Computed values

Measurements on CuInS2 (I-42d) find a formation enthalpy of -221.7 kJ/mol, or -0.5744 eV/atom.
Q: What does DFT-r2SCAN give for chalcopyrite CuInS2?
A: The E_f is -0.65 eV per atom.

Task: estimate the DFT-PBEsol result for NbNiGe (space group I4/mmm).
Answer: E_f -0.52 eV per atom

Task: estimate the DFT-r2SCAN result for P substituting for As (site 1 of 3) in Sr2AuCu3As4 (space group P-4m2) (1 in 16).
Answer: D(E) averaged from about 0.4 eV below to about 0.4 eV above EF 0.337 states/eV per atom

Q: What does rigid-ion Morse (force field) give for Sr5CaO6 (space group C2/m)?
A: The K0 is 81 GPa.

Task: estimate the HSE12s result for Po(110) surface (space group Pm-3m, No. 221) (11.7 Å thick film) (remark: doubtful: it includes the strain energy of another functional's geometry).
Answer: surface energy 0.31 J m⁻²

Task: estimate the SOGGA result for neutral iron on the tin site in Y3FeAl3Sn2 (space group P-62m, No. 189) (27-atom host supercell).
Answer: D(E) averaged from about 0.4 eV below to about 0.4 eV above EF 0.817 states/eV per atom and spin polarization around the Fermi energy -45.54 %

Task: estimate the MS0 result for a neutral vacancy on the zirconium sublattice in a sheet of HfZrS4 (24-atom host supercell).
Answer: EA 5.07 eV

Q: What does r2SCAN+D3(BJ)-ATM give for NaReF6 (space group Fm-3m)?
A: The magnetic moment per atom is 0.25 μB/atom.

Task: estimate the DFT-HSE06 result for a neutral In vacancy in MgSc2In (space group Pmmm) (32-atom cell).
Answer: D(E) averaged from about 0.4 eV below to about 0.4 eV above EF 0.669 states/eV per atom

Task: estimate the DFT-HSE06 result for NiPtCu12 (space group P-1, No. 2).
Answer: theoretical VBM–CBM gap 0.00 eV

Task: estimate the MGGAC result for RbCdInI6 (space group P312, No. 149).
Answer: harmonic average of the effective mass of holes over crystal directions 1.347 m_0

Q: What does GAM give for a neutral vacancy on the germanium sublattice (6-fold site) in CdZnGeO4 (space group Cm, No. 8) (relative to the pure elements, supercell of 28 atoms) (remark: doubtful: it includes the strain energy of another functional's geometry)?
A: The defect formation enthalpy ΔHf is 9.61 eV.

Task: estimate the DFT-r2SCAN result for Sn substituting for P in AlPO4 (space group Cmcm) (1 in 8).
Answer: total spin magnetic moment of the cell 1 μB and largest single-site spin moment (m_max) 0.314 μB

Q: What does DFT-r2SCAN give for CaYPt2 (space group Amm2, No. 38)?
A: The lattice parameter a is 4.318 angstrom, the unit-cell edge length b is 3.887 angstrom, the unit-cell edge length c is 10.67 angstrom, the theoretical density is 9.627 g/cc, the mean nearest-neighbour (NN) spacing is 2.867 angstrom and the minimum interatomic distance is 2.785 angstrom.

Q: What does HISS give for the (110) surface of Zr8C3N2 (space group C2/m) (11.1 Å film)?
A: The theoretical VBM–CBM gap is 0.00 eV.

Task: estimate the MVS result for Er substituting for Ti in Ba2TiO4 (space group P21/c) (1 in 4).
Answer: total spin magnetic moment of the cell 4 μB and largest single-site spin moment (m_max) 3.851 μB

Q: What does DFT-PBEsol give for NbV2Ga2(001) surface (space group C2/m, No. 12) (14.5 Å thick film)?
A: The D(E) averaged from about 0.2 eV below to about 0.2 eV above EF is 0.901 states/eV per atom.

Q: What does DFT (LDA) give for the (100) surface of BeZnSn2As4 (space group I-4) (5.7 Å film)?
A: The EA is 4.27 eV.

Q: What does DFT-r2SCAN give for neutral calcium on the palladium site in CaPd4Au8 (space group C2/m, No. 12) (26-atom host supercell)?
A: The D(E) averaged from about 0.4 eV below to about 0.4 eV above EF is 0.348 states/eV per atom.

Task: estimate the r2SCAN+SOC result for a substitutional calcium impurity at the titanium site in Ti3Al (space group P6_3/mmc, No. 194) (site fraction 1/18).
Answer: theoretical electronic gap between occupied and empty levels 0.000 eV

Task: estimate the BEEF-vdW result for La3SiC2O9F3 (space group Amm2, No. 38) (remark: doubtful: it includes the strain energy of another functional's geometry).
Answer: energy relative to the composition-weighted average of LaCO3F and LaSiO3F in their P-62m forms 11.66 meV/atom

Q: What does r2SCAN+SOC give for a substitutional iron impurity at the rhodium site in MgTiIrRh (space group F-43m, No. 216) (site fraction 1/8) (remark: doubtful)?
A: The D(E) averaged from about 0.4 eV below to about 0.4 eV above EF is 0.252 states/eV per atom.

Q: What does HSE06+D3(BJ) give for Ta4SeS11 (space group Pm, No. 6)?
A: The theoretical VBM–CBM gap is 0.44 eV.

Task: estimate the DFT-PBEsol result for MoRuGe4(100) surface (space group P2_1/m, No. 11) (6.3 Å thick film).
Answer: D(E) averaged from about 0.2 eV below to about 0.2 eV above EF 0.683 states/eV per atom

Q: What does DFT-r2SCAN give for a substitutional tantalum impurity at the tungsten site in C14 Be2W (space group P6_3/mmc, No. 194) (site fraction 1/12)?
A: The energy of substitution is 0.21 eV.

Q: What does DFT-PBEsol give for a neutral O vacancy (site 1 of 2) in Ca2ZnO3 (space group Immm) (30-atom cell, from the pure elements)?
A: The defect formation enthalpy ΔHf is 5.46 eV.

In experiments on bulk CuAlTe2 (chalcopyrite, I-42d), the band gap is 2.06 eV (300 K).
Q: What does HSE06+D3 give for a sheet of CuAlTe2 (space group Pm, No. 6) (2L) (remark: doubtful)?
A: The theoretical VBM–CBM gap is 1.69 eV.

Q: What does r2SCAN+D3(BJ)-ATM give for MgZn2-type KAg2(10-10) surface (5.0 Å thick film) (remark: doubtful: it includes the strain energy of another functional's geometry)?
A: The surface energy is 0.46 J m⁻².

Q: What does PET-MAD-S 1.6 (machine-learned potential) give for a neutral vacancy on the copper sublattice in BaPt3Cu2 (space group P6/mmm, No. 191) (relative to the pure elements, supercell of 36 atoms)?
A: The defect formation enthalpy ΔHf is 0.85 eV.

Q: What does DFT-HSE06 give for neutral interstitial copper in Gd3AlO6 (space group Cmc2_1, No. 36) (40-atom host supercell) (remark: doubtful: the run may have ended in a false, metastable or unconverged electronic or spin state)?
A: The total spin magnetic moment of the cell is 83 μB.

Q: What does DFT-r2SCAN give for a substitutional bismuth impurity at the tellurium site (site 4 of 6) in CdHgTe2 (space group P3m1, No. 156) (site fraction 1/24) (remark: doubtful: the moment doesn't fit the electron count, so bands are partly filled on this k-mesh)?
A: The total spin magnetic moment of the cell is 0.556 μB and the largest single-site spin moment (m_max) is 0.123 μB.

Task: estimate the HISS result for the (010) surface of B5PAs2Sb2 (space group Imm2) (6.9 Å film).
Answer: valence band maximum below the vacuum level 5.52 eV